ScInAl₂O₆ (space group R3), -2% biaxial strain in the (0001) plane
functional: PET-OMAD-S (machine-learned potential)
volume per atom: 9.7 Å³ per atom

GeTiO₄ (space group Cmmm)
functional: PBEsol
volume per atom: 9.9 Å³ per atom

NaAlSi (space group P4/nmm), +1.5% uniaxial strain along [001]
functional: r2SCAN
volume per atom: 20.9 Å³ per atom
measured: unstrained NaAlSi (P4/nmm): volume 21.03 Å³/atom (diffraction)

FeIr₃Ni₂Si₃ (space group P3m1)
functional: r2SCAN
volume per atom: 13.8 Å³ per atom